{"compound": "zinc-blende ZnS", "space_group": "F-43m, #216", "system": "+0.8% biaxial strain in the (001) plane", "method": "revPBE+D3(BJ)", "directional harmonic mean hole mass ⟨1/mh*⟩⁻¹ [mₑ]": 0.374, "experiment": "unstrained ZnS (zincblende, F-43m): hole mass 0.59 m_e (300 K)"}
{"compound": "B3 beryllium sulfide", "system": "at 6 GPa", "method": "PBEsol", "directional harmonic mean hole mass ⟨1/mh*⟩⁻¹ [mₑ]": 0.440, "Voigt–Reuss–Hill shear modulus [GPa]": 70.31, "Young's modulus E in the Hill approximation [GPa]": 176.4, "second-order elastic constant C11 [GPa]": 184.6, "second-order elastic constant C12 [GPa]": 87.24}
{"compound": "rock-salt CaS", "space_group": "Fm-3m", "system": "-1% uniaxial strain along [001]", "method": "WC", "directional harmonic mean hole mass ⟨1/mh*⟩⁻¹ [mₑ]": 0.470}
{"compound": "B2NP", "space_group": "P-4m2", "method": "r²SCAN", "directional harmonic mean hole mass ⟨1/mh*⟩⁻¹ [mₑ]": 0.275}
{"compound": "OsAs2", "space_group": "Pnnm, #58", "system": "on the lattice of FeAs2", "method": "rSCAN", "directional harmonic mean hole mass ⟨1/mh*⟩⁻¹ [mₑ]": 1.199}
{"compound": "zinc-blende indium phosphide", "method": "LDA", "directional harmonic mean hole mass ⟨1/mh*⟩⁻¹ [mₑ]": 0.110, "experiment": "hole mass 0.64 m_e"}
{"compound": "zinc-blende BP", "space_group": "F-43m", "system": "+2.4% biaxial strain in the (001) plane, other dimensions held", "method": "LDA", "directional harmonic mean hole mass ⟨1/mh*⟩⁻¹ [mₑ]": 0.270}
{"compound": "rock-salt strontium selenide", "method": "MS2", "directional harmonic mean hole mass ⟨1/mh*⟩⁻¹ [mₑ]": 0.484}
{"compound": "InAlP2", "space_group": "P-4m2", "method": "optB88-vdW", "directional harmonic mean hole mass ⟨1/mh*⟩⁻¹ [mₑ]": 0.239}
{"compound": "GaScYN3", "space_group": "P3m1, #156", "method": "PBE+SOC", "directional harmonic mean hole mass ⟨1/mh*⟩⁻¹ [mₑ]": 0.647}
{"compound": "Al2YScN4", "space_group": "P4mm, #99", "method": "PBE", "directional harmonic mean hole mass ⟨1/mh*⟩⁻¹ [mₑ]": 0.356}
{"compound": "Al2GaNP2", "space_group": "P3m1, #156", "method": "r²SCAN", "directional harmonic mean hole mass ⟨1/mh*⟩⁻¹ [mₑ]": 0.319}
{"compound": "CsAu (cesium auride)", "space_group": "Pm-3m, #221", "system": "-3.6% uniaxial strain along [001], other dimensions held", "method": "PBE", "directional harmonic mean hole mass ⟨1/mh*⟩⁻¹ [mₑ]": 0.131}
{"compound": "ZnMg2O3", "space_group": "I4/mmm, #139", "system": "+1.5% biaxial strain in the (001) plane", "method": "PBEsol", "directional harmonic mean hole mass ⟨1/mh*⟩⁻¹ [mₑ]": 0.871, "Voigt–Reuss–Hill shear modulus [GPa]": 98.25, "Young's modulus E in the Hill approximation [GPa]": 243.1, "second-order elastic constant C11 [GPa]": 279.4, "second-order elastic constant C12 [GPa]": 49.07}
{"compound": "antifluorite sodium sulfide", "space_group": "Fm-3m, #225", "method": "PBEsol+SOC", "remark": "doubtful", "directional harmonic mean hole mass ⟨1/mh*⟩⁻¹ [mₑ]": 0.964}
{"compound": "rock-salt magnesium oxide", "method": "PBE", "directional harmonic mean hole mass ⟨1/mh*⟩⁻¹ [mₑ]": 0.837, "Voigt–Reuss–Hill shear modulus [GPa]": 120.5, "Young's modulus E in the Hill approximation [GPa]": 286.3, "second-order elastic constant C11 [GPa]": 276.5, "second-order elastic constant C12 [GPa]": 91.17, "experiment": "shear modulus 129 GPa (treated as isotropic solid), Young's modulus 332 GPa (polycrystal), C11 297.08 GPa (single crystal, 298 K), C12 95 GPa (periclase, single crystal)"}
{"compound": "LiKTe", "space_group": "P4/nmm, #129", "system": "at 1 GPa", "method": "rev-vdW-DF2", "remark": "doubtful", "directional harmonic mean hole mass ⟨1/mh*⟩⁻¹ [mₑ]": 0.612}
{"compound": "NaInO2 (sodium indate)", "space_group": "R-3m, #166", "system": "+0.5% uniaxial strain along [0001]", "method": "mBJ", "remark": "doubtful", "directional harmonic mean hole mass ⟨1/mh*⟩⁻¹ [mₑ]": 1.865}
{"compound": "Al3P2Sb", "space_group": "I-4m2, #119", "method": "PBE+D3", "remark": "doubtful", "directional harmonic mean hole mass ⟨1/mh*⟩⁻¹ [mₑ]": 0.276}
{"compound": "half-Heusler NiTiGe", "space_group": "F-43m, #216", "system": "at 3 GPa", "method": "r²SCAN", "directional harmonic mean hole mass ⟨1/mh*⟩⁻¹ [mₑ]": 0.801}
{"compound": "AgLi3Br4", "space_group": "Pm-3m, #221", "method": "r2SCAN+D3(BJ)", "remark": "doubtful", "directional harmonic mean hole mass ⟨1/mh*⟩⁻¹ [mₑ]": 0.485}
{"compound": "berndtite (tin disulfide)", "space_group": "P-3m1, #164", "system": "-1.5% biaxial strain in the (0001) plane", "method": "PBE+D3", "directional harmonic mean hole mass ⟨1/mh*⟩⁻¹ [mₑ]": 0.581, "energy difference ΔE with respect to the unstrained lattice [meV per atom]": 4.981, "average in-plane stress (tensile positive) [GPa]": -2.332}
{"compound": "SrGaSiH", "space_group": "P3m1", "method": "PBE", "directional harmonic mean hole mass ⟨1/mh*⟩⁻¹ [mₑ]": 0.492}
{"compound": "zinc-blende gallium antimonide", "space_group": "F-43m, #216", "system": "at 3 GPa", "method": "PBEsol", "directional harmonic mean hole mass ⟨1/mh*⟩⁻¹ [mₑ]": 0.056, "Voigt–Reuss–Hill shear modulus [GPa]": 33.01, "Young's modulus E in the Hill approximation [GPa]": 84.98, "second-order elastic constant C11 [GPa]": 96.60, "second-order elastic constant C12 [GPa]": 51.63, "experiment": "GaSb (F-43m) at ambient pressure: hole mass 0.28 m_e, shear modulus 34.2 GPa (isotropic average of measured elastic constants), C11 88.39 GPa (298 K, ultrasonic wave velocities); GaSb (ZnS type, F-43m) at ambient pressure: C12 40.4 GPa (single crystal, adiabatic); GaSb (cubic, F-43m) at ambient pressure: Young's modulus 76 GPa (298 K)"}